1. orthorhombic ordered Zr$_{0.25}$Ti$_{0.75}$O$_2$ (space group C222), +3% uniaxial strain parallel to [001]: PBEsol (remark: doubtful) reciprocal of the direction-averaged inverse hole effective mass 2.322 mₑ
2. Ga2AlN3 (space group P63mc), +1.12% shear strain between [0001] and [11-20]: PBE+D4 electron effective mass m* 0.22 mₑ
3. 4H-silicon carbide: GW (G₀W₀@PBE) theoretical band-gap energy 3.07 eV [experiment: band gap = 3.2 eV (4H, scanning tunnelling spectroscopy)]
4. orthorhombic WGeO$_4$ (space group Pnna), (010) biaxial strain, ε = -0.5%: PBE mean atomic volume 13.6 Å³/atom
5. zinc-blende gallium phosphide (space group F-43m): PBE+D3 mean atomic volume 20.6 Å³/atom [experiment: volume = 20.24 Å³/atom (diffraction)]
6. tetragonal FeCuBaYO$_5$ (space group P4mm), +3% [001] uniaxial strain, lateral dimensions fixed: LDA mean nearest-neighbour distance 2.045 Å, shortest Fe–neighbor distance in the first coordination shell 1.837 Å, longest Fe–X distance (X = first-shell neighbor) 1.947 Å
7. ZrSeTe, ultrathin sheet: LDA near-Fermi-level density of states (DOS, window half-width ≈ 0.2 eV) 0.257 states/eV per atom
8. trigonal AlGa$_5$P$_6$ (space group P3m1): PW91 theoretical band-gap energy 1.55 eV
9. TaNb2N3 (space group R32), -3% biaxial strain in the (0001) plane: PBE strain energy E$_s$ 50.20 meV atom⁻¹, mean biaxial stress (tension positive) -25.36 GPa
10. orthorhombic Ti$_2$PbSrO$_6$ (space group Pmm2): SevenNet-l3i5 (machine-learned potential) (remark: without LO-TO splitting) top zone-centre optical mode 743 1/cm
11. trigonal GaIn$_3$Se$_3$S (space group P3m1), (0001) biaxial strain, ε = +1.5%: r2SCAN+rVV10 (remark: without LO-TO splitting) top zone-centre optical mode 274 1/cm
12. monoclinic NiPdPt$_2$Co$_2$ (space group C2/m), (001) biaxial strain, ε = +1%: BLYP near-Fermi-level density of states (DOS, window half-width ≈ 0.2 eV) 1.115 states/eV per atom, spin polarization near E$_F$ -63.64 %, highest spin moment of any atom 1.908 μ_B
13. monoclinic ZrHf$_2$GeO$_8$ (space group P2): PBE electron effective mass m* 1.05 mₑ
14. In4O3 (space group P21/m): PBE+D3(BJ) mean atomic volume 17.2 Å³/atom
15. LaBiAl2O6 (space group P-3m1): PBE heat of formation -2.46 eV per atom
16. In2AlN2As (space group P3m1): PBE wavenumber of the lowest-lying optical phonon at the Brillouin zone centre (negative if imaginary) 29.12 1/cm